First-principles data

Calculations on CoNi$_2$Ga (P4/mmm) (uniaxial strain ∥ [001]: -2%) with DFT (PBEsol) yield a softest optical mode frequency at q = 0 (negative if unstable) of 171.3 1/cm. With DFT (LDA), we obtain for CsClF$_2$ (R$\bar{3}$m) a CBM effective mass of 1.47 m_e. With WC, we obtain for Co$_5$As (Cmmm) a magnetic moment of 0.98 μ_B/atom. With vdW-DF3-opt2, we obtain for Ba$_3$SSe$_2$ (P$\bar{3}$m1) a calculated E$_g$ (direct) of 2.089 eV. Calculations on Y$_4$NbV$_3$Si$_4$ (I$\bar{4}$2m) with PBEsol+DMFT yield a maximum long-time d-shell magnetic moment in the paramagnetic phase of 0.334 μ_B, a largest instantaneous d-shell moment m$_{inst}$ of 1.930 μ_B and an effective mass enhancement of 1.120. In the lab, CoAl (Pm-3m) shows a formation enthalpy of -108 kJ/mol, or -0.561 eV per atom (give or take 0.03, by calorimetry, though another measurement gave -0.694 eV). Calculations on CoAl (P4/mmm) with hybrid DFT (HSE06) (remark: doubtful: it includes the strain energy of another functional's geometry) yield a ΔE$_f$ of -0.46 eV/atom. Calculations on PdCuIn4 (P4/mmm) with DFT (PBEsol) yield an intrinsic resistivity at 300 K of 6.2 μΩ-cm. With DFT (PBEsol), we obtain for Sc$_2$TiMgN (P4/mmm) a volume per atom of 16.6 A^3/atom. With DFT (PBEsol), we obtain for InBiO$_2$ (C2/m) a density of states N(E) averaged over approximately E$_F$ ± 0.4 eV of 0.148 states/eV per atom and a frequency of the highest optical mode at Γ in the computed cell of 511.7 1/cm. Calculations on K$_2$CuI (Cmcm) with hybrid DFT (HSE06) yield a ΔE$_f$ of -0.65 eV/atom. Calculations on Fr$_2$BaSrF$_6$ (Fm$\bar{3}$m) (ε$_{biax}$ = +2% in the (111) plane) with DFT (PBEsol) yield a softest optical mode frequency at q = 0 (negative if unstable) of -67.96 1/cm. Calculations on ordered Mg$_{1.5}$Zn$_{0.5}$Au (Cmmm) with DFT (PBEsol) yield a calculated E$_{gap}$ of 0.00 eV. With MACE-MPA-0 (machine-learned potential), we obtain for RbFeO$_6$Cl (P312) a softest optical mode frequency at q = 0 (negative if unstable) of 52.93 1/cm. With PET-OMat-S (machine-learned potential), we obtain for Ta$_3$AuZn$_2$ (P4/mmm) a softest optical mode frequency at q = 0 (negative if unstable) of 67.84 1/cm. With PET-OMat-S (machine-learned potential), we obtain for Cr6MnCoSn4 (I4mm) a volume per atom of 14.9 A^3/atom. With DFT (r2SCAN), we obtain for Sr$_2$ZnSbBi (Pmmn) a theoretical density of 5.741 g cm⁻³, an average nearest-neighbor distance of 2.942 Å, an a of 4.677 Å, a lattice parameter b of 8.620 Å, a c of 8.198 Å and an average distance from the Sb site to the atoms in its nearest-neighbour shell of 2.610 Å.